Simulation summary

compound  symmetry  case  functional  remark  result  experiment
monoclinic BaSnCuSe$_{3}$  P2$_{1}$/m  -2% equibiaxial strain in (010)  r2SCAN  -  density of states N(E) averaged over approximately E$_{F}$ ± 0.4 eV 0.393 states/eV per atom; E$_{strain}$ 4.650 meV/atom; mean in-plane stress (negative in compression) -1.488 GPa  -
trigonal BiSF  P3m1  -  BLYP+D3  -  V/N 22 Å³/atom  -
tetragonal Cr$_{2}$Ir$_{3}$  I4/mmm  -  SevenNet-l3i5 (machine-learned potential)  -  bulk modulus B$_{0}$ 289 GPa  -
tetragonal MgCu$_{2}$GeSe$_{4}$  I$\bar{4}$  -  PET-OMat-S (machine-learned potential)  -  V/N 23 Å³/atom  -
tetragonal Mn$_{4}$Co$_{3}$Ni  I4/mmm  -  PBEsol  -  elastic tensor component C$_{44}$ 128.6 GPa; VRH Poisson's ratio 0.279; isotropic aggregate V$_{P}$ 6.452 km s⁻¹; shear sound speed (polycrystalline) 3.575 km s⁻¹; Debye temperature Θ$_{D}$ from the average sound velocity 528.0 K  -
skippenite (Bi2Se2Te)  R-3m  -  BEEF-vdW  -  CBM effective mass 0.14 m0  -
orthorhombic Ti$_{2}$NbMoS$_{8}$  Pmm2  -  r²SCAN+rVV10  -  mass per unit volume 3.911 g/cc; mean nearest-neighbour distance 2.428 Å; cell length a 3.300 Å; cell length b 12.17 Å; unit-cell edge length c 5.721 Å; mean bond length between the Nb site and its 6 nearest neighbours 2.462 Å  -
RbKPb2Bi2  P3m1  -  M06-SX  -  calculated electronic band gap 0.3 eV  -
orthorhombic ordered Sn$_{0.5}$Ge$_{0.5}$Se  Pmn2$_{1}$  under uniaxial strain of +1% in the [100] direction, other dimensions fixed  GW (G0W0 from PBEsol)  -  calculated electronic band gap 0.9 eV  -
triclinic C$_{6}$H$_{23}$N$_{3}$NiO$_{7}$Se  P$\bar{1}$  -  rVV10  -  formation energy per atom -0.5 eV per atom  -
monoclinic C$_{2}$H$_{12}$N$_{12}$O$_{4}$  C2/c  P = 3 GPa  r²SCAN+D4  doubtful  directional harmonic mean hole mass ⟨1/m$_{h}$*⟩⁻¹ 9.009 m0  -
tetragonal NiPt$_{5}$  P4/mmm  -  MACE-MPA-0 (machine-learned potential)  -  V/N 15 Å³/atom  -
BaNpO3  Pm-3m  -  TM  doubtful  calculated electronic band gap 0.0 eV  -
cubic CmPd$_{3}$  Pm$\bar{3}$m  under uniaxial strain of +3% in the [110] direction, other dimensions fixed  PBEsol  -  net magnetization 0.0 μB per atom  -
CH2ClI  Pna21  +1% biaxial strain in the (001) plane  LDA  -  directional harmonic mean hole mass ⟨1/m$_{h}$*⟩⁻¹ 2.991 m0  -
Ag8Sn  I4/mmm  -  LDA  -  V/N 17 Å³/atom  -
trigonal MgMnTeO$_{6}$  P312  -  PBEsol+SOC  not the ground state  net magnetization 0.3 μB per atom  -
monoclinic C$_{5}$H$_{13}$Cl$_{3}$N$_{2}$Zn  P2$_{1}$  P = 2 GPa  rVV10  -  directional harmonic mean hole mass ⟨1/m$_{h}$*⟩⁻¹ 2.828 m0  -
orthorhombic ordered Mg$_{0.25}$Cd$_{0.75}$  Pmmn  -  r2SCAN  -  V/N 21 Å³/atom  Mg0.25Cd0.75 (P63/mmc): volume 21.22 Å³/atom (diffraction)
Cu3K2RbSb2  R-3m, No. 166  in the unit cell of RbK2Cu3As2  PBEsol  -  elastic tensor component C$_{33}$ 71.95 GPa; elastic tensor component C$_{44}$ 22.83 GPa; VRH Poisson's ratio 0.307; isotropic aggregate V$_{P}$ 3.578 km s⁻¹; shear sound speed (polycrystalline) 1.889 km s⁻¹; Debye temperature Θ$_{D}$ from the average sound velocity 217.2 K  -
tetragonal La$_{4}$Tl$_{2}$O  I4/mmm  -  LDA  -  density of states N(E) averaged over approximately E$_{F}$ ± 0.2 eV 0.855 states/eV per atom  -
orthorhombic Ba$_{3}$CdO$_{4}$  Cmmm  -  PBEsol  -  formation energy per atom -2.2 eV per atom  -
brookite titanium dioxide  Pbca  -1.5% equibiaxial strain in (001)  PBEsol  -  calculated min. direct gap 2.299 eV  unstrained TiO2 (brookite, Pbca): band gap 3.0 eV
rhombohedral ZnSnF$_{6}$ (zinc hexafluorostannate)  R$\bar{3}$  -  BLYP  -  Hill shear modulus 22.73 GPa; Young's modulus (Voigt–Reuss–Hill average) 57.13 GPa; elastic tensor component C$_{11}$ 61.23 GPa; elastic tensor component C$_{12}$ 15.35 GPa; elastic tensor component C$_{13}$ 33.93 GPa  -